{"compound": "HfO2", "space_group": "Pca21", "system": "(100) surface, 7.9 Å film", "method": "DFT-PBE", "ionization energy [eV]": 7.1}
{"compound": "ZnO", "space_group": "F-43m", "system": "(110) surface, 6.5 Å film", "experiment": "ZnO (P63mc): ionisation energy 7.92 eV", "method": "HSE06@PBE", "ionization energy [eV]": 7.5}
{"compound": "MgO", "system": "(110)-oriented surface, slab thickness = 9.0 Å", "experiment": "MgO (Fm-3m): ionisation energy 9.1 eV (UPS)", "method": "HSE06@PBE", "ionization energy [eV]": 6.0}
{"compound": "β-Ga2O3", "space_group": "C2/m", "system": "(100) surface, 11.9 Å film", "method": "DFT (LDA)", "ionization energy [eV]": 7.4}
{"compound": "BiSbI₆", "space_group": "P312, No. 149", "system": "2D form, 1-layer", "method": "PBE+D3(BJ)", "ionization energy [eV]": 6.2}
{"compound": "chalcopyrite ZnSnP2", "space_group": "I-42d", "system": "(110) surface, 6.0 Å film", "experiment": "ZnSnP2 (I-42d): ionisation energy 5.2 eV", "method": "rev-vdW-DF2", "ionization energy [eV]": 5.3}
{"compound": "ordered WS₁.₅Se₀.₅", "space_group": "Pmn2₁, No. 31", "system": "2D form, 1-layer", "method": "HSE03", "remark": "doubtful", "ionization energy [eV]": 5.6}
{"compound": "ordered NaIn₀.₅Ga₁.₅O₃", "system": "2D form", "method": "DFT-PBEsol", "remark": "doubtful", "ionization energy [eV]": 4.4}
{"compound": "InAlN2", "space_group": "R3m", "system": "(11-20) surface, 5.0 Å film", "method": "DFT-PBEsol", "ionization energy [eV]": 5.0}
{"compound": "scheelite-type YAsO4", "space_group": "I41/a", "system": "(001) surface, 11.1 Å film", "method": "HSE06@PBE", "ionization energy [eV]": 8.7}
{"compound": "CuPt-ordered InGaSb2", "space_group": "R3m", "system": "(11-20) surface, 4.5 Å film", "method": "DFT-r2SCAN", "ionization energy [eV]": 5.1}
{"compound": "AlAs", "system": "(110)-oriented surface, slab thickness = 18.2 Å", "experiment": "AlAs (F-43m): ionisation energy 6 eV", "method": "HSE06@PBE", "ionization energy [eV]": 5.7}
{"compound": "Ge2N2O", "space_group": "Imm2", "system": "(110) surface, 8.8 Å film", "method": "DFT-HSE06", "ionization energy [eV]": 7.7}
{"compound": "MgLiH₃", "space_group": "R3c, No. 161", "system": "(112̄0)-oriented surface, slab thickness = 9.9 Å", "method": "DFT-HSE06", "ionization energy [eV]": 6.1}
{"compound": "ordered Al₀.₇₅Ga₀.₂₅Se", "system": "2D form", "method": "DFT-PBE", "remark": "doubtful", "ionization energy [eV]": 5.7}
{"compound": "half-Heusler MgLiAs", "system": "(110)-oriented surface, slab thickness = 4.4 Å", "method": "HSE06@PBE", "ionization energy [eV]": 4.9}